Crystal  Symmetry  Case  Theory  Remark  Result  experimental value
tetragonal HgZnC4N4Se4  I-4, No. 82  -  r²SCAN  -  lattice constant a 11.30 Å; lattice constant c 4.880 Å  a = 11.272, c = 4.698 Å (293 K, diffraction)
monoclinic TiAu4  C2/m, No. 12  Cr(Ti) defect, substitution level 1/6  r²SCAN  -  density of states within about 0.4 eV of the Fermi level 0.466 states/eV per atom; spin polarisation near the Fermi level 15.73 %; net spin moment of the cell 4.178 μB; largest spin moment on one atom 3.951 μB  -
rock-salt thorium(IV) carbide(001)  Fm-3m, No. 225  13.2 Å slab  rev-vdW-DF2  -  work function 3.12 eV  -
Sr4PBiO  I4mm  Sn substituting for Bi, 1 in 5  vdW-DF  doubtful  substitution energy 1.38 eV  -
W2GaSi3  P4mm  neutral Si vacancy (next to 4 Ga, 1 Si and 5 W), 24-atom cell, from the pure elements  PBEsol  -  formation energy 3.13 eV  -
tetragonal HfMn4P2  P42/mnm, No. 136  -  PBEsol  -  calculated band gap 0.00 eV  -
orthorhombic Rb2PdF2Cl2  Cmmm, No. 65  S(Cl) defect, substitution level 1/8  HSE06  -  calculated widest gap near the Fermi level 1.802 eV; calculated gap between filled and empty levels 1.802 eV; net spin moment of the cell 1 μB; largest spin moment on one atom 0.498 μB  -
Ra2LaOsO6  Fm-3m  (110) surface, 6.1 Å film  HSEsol  not the ground state; doubtful: this k-mesh is coarse for a metal  electron affinity 2.27 eV  -